Simulation summary

r2SCAN predicts that wurtzite CdS (-1% uniaxial strain along [0001]) has an a of 4.178 Å, a length of lattice vector c of 6.698 Å, a density ρ of 4.739 g cm⁻³, a nearest-neighbor distance averaged over all atoms of 2.542 Å, a d_min(S–first shell) of 2.542 Å and a longest S bond length in the first coordination shell of 2.546 Å. As measured, unstrained CdS (P63mc) has a = 5.83 Å. As measured, unstrained CdS (greenockite, hexagonal, P63mc) has a density of 4.82 g/cm³.

SevenNet-0 (machine-learned potential) predicts that ordered Sr0.5Ca0.5SO4 [R-3] (remark: without LO-TO splitting) has an ω_max(Γ) of 1117 1/cm.

OFR2 predicts that scheelite-type YVO4 has an average volume per atom of 11.6 A^3/atom. Experiment gives YVO4 (I41/amd) a volume of 13.28 Å³/atom (diffraction).

PBEsol gives K2CdSnS4 [I-42m] (+1.5% biaxial strain in the (110) plane, other dimensions held) a static k value of 9.6.

HSE06 predicts that La2Ni2AlSi [P4mm] (remark: without LO-TO splitting) has an ω_max(Γ) of 314 1/cm.

PBEsol predicts that W3VN4 [P3m1] (remark: without LO-TO splitting) has an ω_max(Γ) of 748 1/cm.

SevenNet-0 (machine-learned potential) predicts that AlPO2S2 [P1] (remark: without LO-TO splitting) has an ω_max(Γ) of 969 1/cm.

LDA gives HfAuIn [F-43m] a stiffness matrix element C44 of 72.93 GPa, a Hill-averaged Poisson ratio of 0.312, a longitudinal wave velocity of the polycrystalline aggregate of 4.207 km/s, a transverse elastic wave velocity in the polycrystal of 2.200 km/s and a Debye temperature derived from elastic moduli of 265.0 K.